Computed values

Ag4Ge2S4TeSe in #8 by v2-sregTM (remark: doubtful) => hole mass (harmonic mean over directions) 0.274 m_e
Ga2Re2YC in #123 by HSE06 hybrid DFT => elastic constant C33 280.9 GPa, elastic constant C44 79.01 GPa, Poisson's ratio (Hill average) 0.293, longitudinal speed of sound in a polycrystal 5.390 km/s, transverse speed of sound in a polycrystal 2.915 km/s, elastic Debye temperature 387.6 K
magnesium selenide (MgSe) in #136 by r2SCAN+rVV10 => volume 27 Å³ per atom
Al3GaN3P in #38, pressure: 15 GPa by r2SCAN meta-GGA => lattice constant a 3.214 Å, lattice constant b 6.540 Å, lattice constant c 8.936 Å, density 3.955 g/cm³, mean distance to the nearest neighbour 1.932 Å, shortest distance from N to its first shell of neighbours 1.886 Å
aluminum nitride (AlN) in #160 by DSH => calculated band gap 6.2 eV [expt.: AlN (P63mc): band gap = 6.1 eV]
silver gallium oxide (AgGaO2) in #122 by DFT (PBEsol) => formation energy -1.2 eV per atom
HfTa2VC2 in Pm by r2SCAN meta-GGA => density 12.47 g/cm³, mean distance to the nearest neighbour 2.144 Å, lattice constant a 4.935 Å, lattice constant b 3.089 Å, lattice constant c 5.378 Å, β of the conventional cell 91.07 °
IrLiRb2Br6 in #164 by rev-vdW-DF2 => volume 30 Å³ per atom
Ir3TiO8 in #148 by PET-MAD-S 1.6 (machine-learned potential) => lowest optical phonon at the zone centre (negative if imaginary) 155.0 cm⁻¹
LuYPSbO8 in #119, at the lattice parameters of YLuPAsO8 by HSE06 hybrid DFT => calculated band gap 5.3 eV
SnPb3SeTe3 in #123, biaxially strained by +3% in the (001) plane by optB88-vdW => volume 37 Å³ per atom
scheelite lutetium orthovanadate, under +4.5% shear between [100] and [001] by DD-RSH-CAM+SOC => calculated band gap 5.5 eV [expt.: unstrained LuVO4 (I41/amd): band gap = 3.8 eV (single crystal)]
CaGe3S4 in Pm, +1.2% biaxial strain in the (010) plane by GW (G0W0@r2SCAN) => calculated band gap 1.1 eV
Zn3CdMgS5 in #160, uniaxial strain ∥ [1-100]: +1% by r2SCAN meta-GGA => energy relative to the unstrained cell 0.495 meV/atom, uniaxial stress, positive in tension 0.747 GPa
NbNO in #109 by MS0 => volume 13 Å³ per atom [expt.: NbNO (P21/c): volume = 10.65 Å³/atom (diffraction)]
BiTlF4 in #123 by HSE06 hybrid DFT => density 7.563 g/cm³, mean distance to the nearest neighbour 2.469 Å, lattice constant a 4.007 Å, lattice constant c 6.691 Å, mean distance from the Tl site to its 8 nearest neighbours 2.859 Å
Ni7Ag in #123 by DFT (PBEsol) => net magnetic moment 0.5 μB per atom
SnSTe in #186, uniaxially strained by +2% along [1-100], zero transverse strain by HSE06+D3(BJ) => calculated band gap 0.0 eV
Fe3Ge in #225, biaxially strained by +1% in the (110) plane by DFT (PBEsol) (remark: without LO-TO splitting) => highest zone-center phonon frequency 269 cm⁻¹
Y4Ge2Br3Cl in #8 by r2SCAN+D3(BJ) => lattice constant a 20.65 Å, lattice constant b 4.106 Å, lattice constant c 7.105 Å, density 4.555 g/cm³, mean distance to the nearest neighbour 2.869 Å, β of the conventional cell 110.1 °
GaPTe2Se2 in #1 by r2SCAN meta-GGA (remark: without LO-TO splitting) => highest zone-center phonon frequency 394 cm⁻¹
Al4YSr in #119 by r2SCAN meta-GGA => volume 25 Å³ per atom
MoCrSi4C6 in #156 by r2SCAN+SOC => density of states within about 0.4 eV of the Fermi level 0.199 states/eV per atom, largest spin moment on one atom 2.221 μB, largest orbital moment on one atom, in size 0.018 μB
Cd2Ca2AsS2Cl in #44, at the lattice parameters of Ca2Mg2AsS2Cl by r2SCAN meta-GGA => lowest optical phonon at the zone centre (negative if imaginary) 21.33 cm⁻¹